Simulation summary

Task: estimate the PET-OMat-S (machine-learned potential) result for CuCo₄Ni₃ [No. 115].
Answer: bulk modulus B_0 180 GPa

Q: What does mBJ give for LuYO₃ [No. 156] (-1% strain applied along the [112̄0] axis)?
A: The calculated electronic band gap is 6.04 eV.

Task: estimate the GGA-PBEsol result for HfWO₅ [No. 6] (+3% biaxial strain parallel to (100)).
Answer: largest W–ligand distance in the first coordination shell 2.011 Å and strain perpendicular to the (100) plane -1.851 %

Task: estimate the GGA-PBEsol result for Ta₃Si₃CGe₅ [No. 156] (remark: doubtful).
Answer: length of lattice vector c 20.96 Å

Q: What does MACE-MPA-0 (machine-learned potential) give for PdCrO₂ [No. 12] (-2.25% biaxial strain parallel to (010))?
A: The atomic volume is 11.7 Å^3/atom.

Q: What does GFN1-xTB (tight binding) give for tetragonal Cu₂HgI₄ (+2.4% strain applied along the [110] axis)?
A: The atomic volume is 34.0 Å^3/atom.
Experimentally, unstrained Cu2HgI4 (I-42m) has a volume of 32.45 Å³/atom (diffraction).

Q: What does GGA-PBE give for PdNi₃ [No. 123] (-1.2% strain applied along the [110] axis)?
A: The net magnetization is 0.57 μB per atom.
Experimentally, unstrained Ni0.75Pd0.25 (alloy, Fm-3m) has a saturation moment per atom of 0.59 μB.

Task: estimate the GGA-PBE result for Ge₃TiO₈ [No. 12] (at the lattice parameters of Ge₃SiO₈).
Answer: m_h* (harmonic average over directions) 1.428 mₑ

Task: estimate the GGA-PBE result for beta-CuGaO₂.
Answer: formation energy from the elements -1.15 eV atom⁻¹

Task: estimate the r²SCAN result for PbCdS2 [P4/mmm].
Answer: atomic volume 23.5 Å^3/atom

Task: estimate the HSE result for a sheet of Ge₃S₂Te₃Se.
Answer: calculated electronic band gap 0.00 eV

Q: What does MACE-MPA-0 (machine-learned potential) give for Sn₃HfO₈ [No. 3]?
A: The atomic volume is 12.4 Å^3/atom.

Q: What does PET-OMAD-S (machine-learned potential) give for a sheet of WMoS₂Se₂ (+1.6% in-plane biaxial strain)?
A: The lowest zone-center optical phonon frequency (negative if imaginary) is 61.56 cm^-1.

Q: What does MEAM (force field) give for CoCu [R-3m] (+0.75% uniaxial strain along [11-20])?
A: The atomic volume is 11.6 Å^3/atom.

Q: What does GLLB-SC give for PbGeSSe [No. 31] (shear strain of +1.5% between the [001] and [100] directions)?
A: The calculated direct band gap is 0.883 eV.

Q: What does GGA-PBEsol give for Ba₇CaSn₈O₂₄ [No. 221]?
A: The electron effective mass is 0.13 mₑ.

Task: estimate the WC result for RuZrMo₄N₆ [No. 156].
Answer: DOS within ~0.4 eV of E_F 0.550 states/eV per atom

Q: What does PET-MAD-S 1.6 (machine-learned potential) give for Pd6Ge2Si [P-6]?
A: The formation energy from the elements is -0.57 eV atom⁻¹.

Task: estimate the GGA-PBEsol result for Sc₂GaAlO₆ [No. 146].
Answer: G_VRH 87.49 GPa, Young's modulus (Voigt–Reuss–Hill average) 227.4 GPa, c11 353.0 GPa, c12 176.1 GPa and c13 109.4 GPa

Task: estimate the GGA-PBEsol result for WReO₆ [No. 123] (-3.6% biaxial strain parallel to (001)).
Answer: DOS within ~0.2 eV of E_F 0.161 states/eV per atom, strain energy 88.85 meV atom⁻¹ and avg. in-plane stress (+ = tension) -31.36 GPa

Q: What does r²SCAN give for KLiSnN₂ [No. 115]?
A: The electron effective mass is 0.22 mₑ.

Task: estimate the GGA-PBE result for PtMg₂ [No. 225].
Answer: c44 22.67 GPa

Q: What does GFN1-xTB (tight binding) give for 2H-WSe₂ (P = 1.5 GPa)?
A: The atomic volume is 18.3 Å^3/atom.
In the lab, WSe2 (P63/mmc) at ambient pressure shows a volume of 20.26 Å³/atom (diffraction).

Task: estimate the r²SCAN result for zincite (ZnO).
Answer: calculated electronic band gap 1.23 eV
Measurements on ZnO (P63mc) find a band gap of 3.2 eV (wurtzite).

Q: What does PET-MAD-S 1.6 (machine-learned potential) give for InBP₂ [No. 160] (+1.2% biaxial strain parallel to (0001))?
A: The atomic volume is 18.5 Å^3/atom.

Q: What does PET-MAD-S 1.6 (machine-learned potential) give for Hf₂ZrO₆ [No. 164] (P = 10 GPa)?
A: The atomic volume is 10.4 Å^3/atom.

Q: What does LAK give for ReTe₂ [No. 205] (remark: doubtful: it includes the strain energy of another functional's geometry)?
A: The formation energy from the elements is 0.20 eV atom⁻¹.

Task: estimate the GGA-PBE result for Ba₂LuNbO₆ [No. 225] (remark: doubtful).
Answer: static dielectric constant κ 47.8

Q: What does r2SCAN+D3(BJ) give for Al₃As₂Sb [No. 119] (+1.5% strain applied along the [001] axis)?
A: The electron effective mass is 0.33 mₑ.

Task: estimate the GGA-PBEsol result for tetragonal WSi2 [I4/mmm] (-1% biaxial strain in the (001) plane).
Answer: DOS within ~0.2 eV of E_F 0.088 states/eV per atom, strain energy 4.764 meV atom⁻¹ and avg. in-plane stress (+ = tension) -5.671 GPa

Q: What does PW91 give for WCr₇ [No. 10]?
A: The formation energy from the elements is 0.11 eV atom⁻¹.

Q: What does r²SCAN give for ScCuMn3O8 [P63mc]?
A: The largest atomic spin magnetic moment is 3.060 μ_B.